Computed values

Calculations on a (10-10) slab of Ca2PbF6 (P-3m1, trigonal) (7.0 Å slab) with SevenNet-0 (machine-learned potential) yield a surface energy of 0.55 J/m^2. Calculations on the (001) surface of SrCuO2 (Cmcm) (4.0 Å film) with DFT-LDA yield a surface energy of 1.23 J/m^2. Calculations on the neutral C vacancy in Sc4C3N (Pm-3m, cubic) (32-atom simulation cell, with respect to the elemental phases) with DFT (PBE) (remark: doubtful: it includes the strain energy of another functional's geometry) yield a formation energy of -1.67 eV. With MACE-MPA-0 (machine-learned potential), we obtain for CsZnBAsPO8 (P1) a G_Hill of 14.62 GPa, a VRH-averaged elastic modulus E of 36.88 GPa, a maximum phonon frequency at Γ (simulation cell) of 1093 1/cm, a mixing energy relative to CsZnBP2O8 and CsZnBAs2O8 in the P-1 structure of 2.214 meV atom⁻¹, a polycrystalline Poisson's ratio ν (Hill average) of 0.261 and a speed of sound (longitudinal, polycrystalline) of 3.569 km/s. With DFT (PBEsol), we obtain for a (100) slab of ordered K0.6Na0.4Cl (Immm, orthorhombic) (8.3 Å slab) a VBM depth below vacuum of 5.89 eV. Calculations on a (110) slab of Au3CuIn2 (P4mm, tetragonal) (10.0 Å slab) with r²SCAN+D4 yield a density of states N(E) averaged over approximately EF ± 0.2 eV of 0.319 states/eV per atom. Calculations on C substituting for N (site 6 of 6) in In3Ga2AlN6 (Cm) (8.33% C) with DFT (PBEsol) (remark: doubtful) yield a total spin moment per cell of 0.367 Bohr magnetons and a maximum atom-resolved spin moment of 0.089 Bohr magnetons. Calculations on D019 Ti3Ga (P63/mmc, hexagonal) with SevenNet-l3i5 (machine-learned potential) yield a heat of formation of -0.36 eV/atom. Calculations on a (100) slab of Ga2AlAs2Sb (Pmn21, orthorhombic) (4.1 Å slab) with DFT (PBEsol) yield a VBM depth below vacuum of 5.23 eV. With HSE06+D3(BJ), we obtain for a (101) slab of bismuth oxyselenide (I4/mmm, tetragonal) (3.7 Å slab) an electron affinity of 3.18 eV. With DFT (PBEsol), we obtain for a (110) slab of diamond cubic silicon (Fd-3m, cubic) (d_slab = 7.7 Å, hydrogen termination) a γ (relative to bulk and molecular H2) of 0.180 J/m^2. Calculations on Y3Ag2AuMg3 (Amm2, orthorhombic) with r2SCAN meta-GGA yield a density of states N(E) averaged over approximately EF ± 0.4 eV of 0.812 states/eV per atom. With r2SCAN meta-GGA, we obtain for HfZrSn2O8 (Pmm2, orthorhombic) a mean bond length at the Zr site for 5-fold coordination of 2.037 Å. Calculations on a two-dimensional structure of AgCuF4 (P21/c, monoclinic) (1-layer) with PBE+D3(BJ) yield an avg. NN distance rNN of 1.913 Å, a geometric thickness (center to center of the outermost atoms) of 1.965 Å, a cell length a of 3.732 Å and a cell length b of 5.812 Å. Calculations on Zn substituting for Al in TiWAlC (P-3m1) (25% Zn) with DFT (PBE) yield a density of states N(E) averaged over approximately EF ± 0.4 eV of 0.409 states/eV per atom. Calculations on HgZn3S2Te2 (P3m1, trigonal) with DFT (PBEsol) yield a cell length a of 4.132 Å and a length of lattice vector c of 27.14 Å. With PW91, we obtain for the neutral Al vacancy (next to 1 As and 3 Sb) in Ga2Al2As3Sb (R3m, rhombohedral) (32-atom simulation cell, with respect to the elemental phases) (remark: doubtful: it includes the strain energy of another functional's geometry) a formation energy of 2.01 eV. Calculations on a Hf-for-Ti substitution (site 3 of 3) in Ti3VAl2C2 (P3m1, trigonal) (on 1 of 12 sublattice sites) with r2SCAN meta-GGA yield a density of states N(E) averaged over approximately EF ± 0.4 eV of 0.415 states/eV per atom. With MACE-MPA-0 (machine-learned potential), we obtain for a (110) slab of B1 magnesium oxide (9.0 Å slab) a surface energy of 2.01 J/m^2. In experiments on MgO (Fm-3m), the mean surface energy is 1 J/m² (298 K). With LAK, we obtain for PtPd2NiSi4 (Pm, monoclinic) (remark: doubtful: it includes the strain energy of another functional's geometry) a heat of formation of -0.36 eV/atom. Calculations on a neutral Ti vacancy in TiSi2C3 (I-4m2) (54-atom cell) with PW91 (remark: doubtful: the moment doesn't fit the electron count, so bands are partly filled on this k-mesh) yield a total spin moment per cell of 0.962 Bohr magnetons and a maximum atom-resolved spin moment of 0.059 Bohr magnetons. Calculations on a thin (0001)-oriented layer of CrSn2 (thickness ~7 Å, Mo replacing the outermost Cr atoms) with DFT (PBEsol) (remark: doubtful) yield a spin polarisation near the Fermi level of -12.79 %. Calculations on a (11-20) slab of TaPbSe2 (P-6m2, hexagonal) (3.4 Å slab) with DFT (PBEsol) yield a vacuum work function of 4.49 eV. With DFT (PBE), we obtain for a (001) slab of rock-salt magnesium selenide (Fm-3m, cubic) (13.6 Å slab) an electron affinity of 3.65 eV. Calculations on ordered Mg0.25Cd0.75O (Pm-3m, cubic) with SevenNet-l3i5 (machine-learned potential) yield a bulk elastic modulus of 130 GPa. With SCAN, we obtain for LuAu2In (Fm-3m, cubic) a density of states N(E) averaged over approximately EF ± 0.4 eV of 0.351 states/eV per atom. Calculations on neutral interstitial F in ordered Cd0.5Zn0.5O (P3m1, trigonal) (36-atom simulation cell, with respect to the elemental phases) with SevenNet-l3i5 (machine-learned potential) yield a formation energy of -1.39 eV. With DFT (PBE), we obtain for Zr2Ti2NbN5 (C2/m, monoclinic) a volume per atom of 10.9 Å^3/atom. Calculations on a (0001) slab of beta-tin nitride (3.4 Å slab) with HSE06 hybrid DFT yield a VBM depth below vacuum of 6.85 eV. Experimentally, Sn3N4 (Fd-3m) has an ionisation energy of 5.9 eV (film). Calculations on the (010) surface of InAlP2 (Cm) (10.0 Å film) with MACE-MPA-0 (machine-learned potential) yield a surface energy of 0.65 J/m^2. Calculations on the neutral Ba vacancy in BaAg2TiS4 (I222, orthorhombic) (32-atom simulation cell, with respect to the elemental phases) with r2SCAN meta-GGA yield a formation energy of 6.51 eV. With MACE-MPA-0 (machine-learned potential), we obtain for a (110) slab of Ni3Sn2Sb2 (C2/m, monoclinic) (7.7 Å slab) a surface energy of 0.79 J/m^2.